{"compound": "Ba3MoO6", "space_group": "C2/m", "system": "+1.5% biaxial strain in the (001) plane, other dimensions held", "method": "DFT-PBEsol", "ε(0)": 53}
{"compound": "ScSiTi", "space_group": "P4/nmm", "method": "PET-OMat-S (machine-learned potential)", "remark": "without LO-TO splitting", "highest Γ-point phonon frequency [cm^-1]": 313}
{"compound": "ZnIn2SnO6", "space_group": "R3", "system": "+1.2% uniaxial strain along [0001]", "method": "MACE-MPA-0 (machine-learned potential)", "volume per atom [Å³/atom]": 13}
{"compound": "MgZn3O4", "space_group": "P-43m", "method": "DD-r2SCANH", "calculated E_g (direct) [eV]": 3.855, "experiment": "MgZn3O4 (alloy, P63mc): band gap = 3.83 eV (film, optical absorption)"}
{"compound": "AlGaTe3", "space_group": "Cc", "method": "DFT-r2SCAN", "isotropic aggregate V_P [km/s]": 3.132, "polycrystalline transverse sound velocity [km/s]": 1.851, "elastic-constant Debye temperature T_D [K]": 191.3}
{"compound": "BeCd3SeTe3", "space_group": "Pmm2", "system": "keeping the Hg3BeSeTe3 lattice", "method": "DFT-HSE06", "mean NN distance [Å]": 2.564, "mean Cd-site bond distance (CN = 4) [Å]": 2.772}
{"compound": "HfMo4Se9Te", "space_group": "P3m1", "method": "rVV10", "min. optical phonon freq. at Γ (imag. as negative) [cm^-1]": 14.12}
{"compound": "InGeS", "space_group": "P4/nmm", "system": "on the lattice of YGeS", "method": "DFT-HSE06", "calculated energy gap [eV]": 0.0}
{"compound": "hexagonal close-packed titanium", "method": "PET-OMAD-S (machine-learned potential)", "Hill-averaged shear modulus G_H [GPa]": 47.73, "VRH Young's modulus [GPa]": 124.9, "C11 [GPa]": 174.6, "C12 [GPa]": 79.09, "C13 [GPa]": 68.97, "C33 [GPa]": 195.8, "experiment": "shear modulus = 45 GPa, Young's modulus = 105 GPa (293 K), C11 = 162.4 GPa (hcp, single crystal, 298 K), C12 = 92 GPa (hcp), C13 = 69 GPa (α, hexagonal close-packed, single crystal, 298 K, adiabatic), C33 = 180.7 GPa (single crystal)"}
{"compound": "P2Pd2Ta", "space_group": "P-3m1", "method": "DFT-HSE06", "N(E) within ~0.2 eV of E_F [states/eV per atom]": 0.353}
{"compound": "HfRhNiCu", "space_group": "Pmmm", "system": "+1.6% biaxial strain in the (001) plane", "method": "DFT-HSE06", "remark": "without LO-TO splitting", "highest Γ-point phonon frequency [cm^-1]": 237}
{"compound": "Hf3SiO8", "space_group": "P-43m", "method": "DFT-HSE06", "calculated E_g (direct) [eV]": 6.011}
{"compound": "HgI4Sr2", "space_group": "R-3m", "method": "vdW-DF2", "bulk elastic modulus [GPa]": 9}
{"compound": "AuFrS", "space_group": "Cmcm", "method": "DFT-r2SCAN", "unit cell dimension a [Å]": 7.207, "lattice parameter b [Å]": 8.665, "c [Å]": 6.884, "ρ_calc [g/cc]": 6.984, "mean NN distance [Å]": 2.758, "average distance between Au and its 2 nearest neighbours [Å]": 2.321}
{"compound": "Hg2S2Te3Zn3", "space_group": "R3m", "system": "ε_biax = +0.5% in the (10-10) plane", "method": "DFT-PBEsol", "remark": "without LO-TO splitting", "highest Γ-point phonon frequency [cm^-1]": 311}
{"compound": "BaCs2F6Sr", "space_group": "Fm-3m", "method": "WC", "calculated energy gap [eV]": 5.8}
{"compound": "HfTi2ZrN4", "space_group": "P3m1", "system": "on the lattice of HfTi2MoN4", "method": "DFT-r2SCAN", "calculated energy gap [eV]": 0.0}
{"compound": "PdNi2Al", "space_group": "P4/mmm", "system": "-1% uniaxial strain along [001]", "method": "HISS", "N(E) within ~0.2 eV of E_F [states/eV per atom]": 0.283, "spin polarisation of the electronic states near the Fermi level [%]": -3.56, "max. atomic spin moment m_s [μ_B]": 1.006, "elastic strain energy [meV/atom]": 67.33, "applied uniaxial stress (σ > 0 for tension) [GPa]": 7.097}
{"compound": "C5Mo2Si3", "space_group": "R3m", "method": "DFT-r2SCAN", "volume per atom [Å³/atom]": 11}
{"compound": "Rh5Ti", "space_group": "Cmmm", "method": "DFT-r2SCAN", "E_form [eV per atom]": -0.4}
{"compound": "Hf2S3Se3Sn", "space_group": "P3m1", "system": "ε_biax = +3% in the (0001) plane, all other strains zero", "method": "r2SCAN+D3(BJ)", "calculated energy gap [eV]": 0.8}
{"compound": "L21 Co2GaTi", "system": "ε_biax = +4.5% in the (001) plane", "method": "r2SCAN+SOC", "magnetic moment per atom [μB/atom]": 0.3, "experiment": "unstrained Co2GaTi (L2_1, Fm-3m): saturation moment per atom = 0.2 μB"}
{"compound": "CuLaS2", "space_group": "Pmma", "method": "DFT-r2SCAN", "remark": "without LO-TO splitting", "highest Γ-point phonon frequency [cm^-1]": 394}
{"compound": "AsAuO2", "space_group": "P2_1/m", "system": "ε_biax = +1.6% in the (001) plane, all other strains zero", "method": "DFT-r2SCAN", "remark": "doubtful: this method may have relaxed the cell to another structure than the given one; without LO-TO splitting", "highest Γ-point phonon frequency [cm^-1]": 746}